Calculations on tetragonal cesium rhenium oxide Cs₃ReO₄ (100) (I4̄2m) (6.7 Å thick layer) with hybrid DFT (HSE06) yield a calculated band gap of 2.16 eV. With hybrid DFT (HSE06), we obtain for the (10-10) surface of BaGdO3 (R-3c) (5.3 Å film) a calculated band gap of 1.81 eV. Calculations on the (110) surface of orthorhombic Pd₄Ag intermetallic (Immm) (9.0 Å thick layer) with hybrid DFT (HSE06) yield a calculated band gap of 0.00 eV. Calculations on orthorhombic zinc arsenide ZnAs₂ (Pna2₁) with B1WC yield a calculated band gap of 1.81 eV. In experiments on ZnAs2 (monoclinic, P21/c), the band gap is 1.05 eV (exciton optical spectroscopy). Calculations on the (101̄0) surface of hexagonal Pd₂Bi intermetallic (P6̄2m) (13.3 Å thick layer) with DFT (r2SCAN) yield a calculated band gap of 0.00 eV. When bulk Pd2Bi (B8_1, P63/mmc) is measured, the band gap is 0 eV (a metal, no gap). Calculations on hexagonal calcium gold tin germanide Ca₃AuSn₃Ge₂ (P6̄2m) with hybrid DFT (HSE06) yield a calculated band gap of 0.00 eV. Calculations on Cu4ICl3 (P-43m) with DFT (LDA) yield a calculated band gap of 1.01 eV. With DFT (PBEsol), we obtain for monoclinic niobium vanadium carbide NbVC (010) (C2/m) (4.5 Å thick layer) a calculated band gap of 0.00 eV. With LAK, we obtain for a sheet of MoO2Cl2 (Pmc21) (2 layers) a calculated band gap of 2.57 eV. Calculations on an atomically thin sheet of trigonal cadmium iodide CdI₂ (P3̄m1) (2 ML) with HSE03 yield a calculated band gap of 3.17 eV. In the lab, CdI2 (P63mc) shows a band gap of 3.2 eV (an indirect gap, at an unstated temperature, by optical absorption, on a single crystal). With r2SCAN+D3(BJ), we obtain for an atomically thin sheet of monoclinic SiSTe (P2₁/c) (2 ML) a calculated band gap of 2.30 eV. With hybrid DFT (HSE06), we obtain for monoclinic scandium cobalt silicide Sc₂CoSi₂ (C2/m) a calculated band gap of 0.00 eV. With hybrid DFT (HSE06), we obtain for tetragonal Pb₃SnSe₃Te (110) (P4mm) (15.7 Å thick layer) a calculated band gap of 0.48 eV. With LAK, we obtain for orthorhombic Nb₅Ru intermetallic (Cmmm) a calculated band gap of 0.00 eV. With r2SCAN+D3(BJ)-ATM, we obtain for the (100) surface of Zr3TiO8 (Cmmm) (10.1 Å film) a calculated band gap of 2.65 eV. Calculations on tetragonal B₂CS (I4̄2d) with DFT (r2SCAN) yield a calculated band gap of 1.62 eV.